formula & symmetry & system & method & calculated band gap [eV] & experiment \\
\hline
Fe$_2$Sr$_2$O$_5$ & Ima2, no. 46 & - & r2SCAN+U+rVV10 & 2.25 & Fe2Sr2O5 (Ima2): band gap = 2.0 eV (film, optical transmission edge) \\
BaTiN2 (barium titanium nitride) & P4/nmm, tetragonal & - & HSE06 hybrid DFT & 1.72 & - \\
AuLu$_3$O$_4$ & Cmcm, no. 63 & - & HSE06 hybrid DFT & 2.23 & - \\
ScAsO$_3$ & R-3, no. 148 & - & HSE06 hybrid DFT & 4.15 & - \\
Be$_3$Na$_2$RbSb$_3$ & P-62m, no. 189 & - & HSEsol & 1.03 & - \\
Lu2GeO & P4/nmm & - & HSE06 hybrid DFT & 0.00 & - \\
RbGe$_3$AsS$_5$ & P1, no. 1 & - & r2SCAN+rVV10 & 1.54 & - \\
LiAlS$_2$ (lithium aluminum disulfide) & Pna2$_1$, no. 33 & start: r²SCAN & GW (G0W0@r2SCAN) & 6.33 & - \\